Computed values

HfRhAs in Pnma by AM05 (remark: doubtful) -> density of states within about 0.4 eV of the Fermi energy 0.252 states/eV per atom
ordered Mg0.5Cd0.5Zr3 in Cmmm by WC (remark: doubtful: it includes the strain energy of another functional's geometry) -> formation enthalpy -0.04 eV per atom
Ca6NbO8 in I4/mmm by MS1 -> density of states within about 0.4 eV of the Fermi energy 0.417 states/eV per atom
Zr4P3S in R-3m, neutral vacancy on the P sublattice (site 2 of 2), 32-atom simulation cell, with respect to the elemental phases by hybrid DFT (HSE06) (remark: doubtful: it includes the strain energy of another functional's geometry) -> formation enthalpy 3.36 eV
ZrBi in P4/nmm, (001) slab, film thickness 12.6 Å by SG4 -> work function 4.35 eV
MoCr, (010) film, ~11 Å thick ({110} of the parent cubic lattice), outermost Cr replaced by V by DFT-PBEsol -> theoretical energy band gap 0.00 eV
TlCdZrF7 in Cmcm, Cu at the Cd position, 1 of 4 replaced by RS-DDH -> theoretical widest band gap in the vicinity of the Fermi level 6.205 eV, theoretical gap between the highest occupied and lowest unoccupied levels 6.205 eV, total spin magnetic moment of the cell 1 μ_B, largest on-site spin moment 0.888 μ_B
manganese tetraboride in Pnnm by SevenNet-0 (machine-learned potential) -> shear modulus (VRH average) 111.4 GPa, modulus of elasticity (Hill average) 282.6 GPa, ν_VRH 0.269, longitudinal sound speed in the polycrystalline material 8.816 km s⁻¹, S-wave velocity of the polycrystalline material 4.956 km s⁻¹, elastic Debye temperature θD 850.6 K [experiment: MnB4 (monoclinic, P21/c): Debye temperature 1095 K (calorimetric, thermal-relaxation calorimetry)]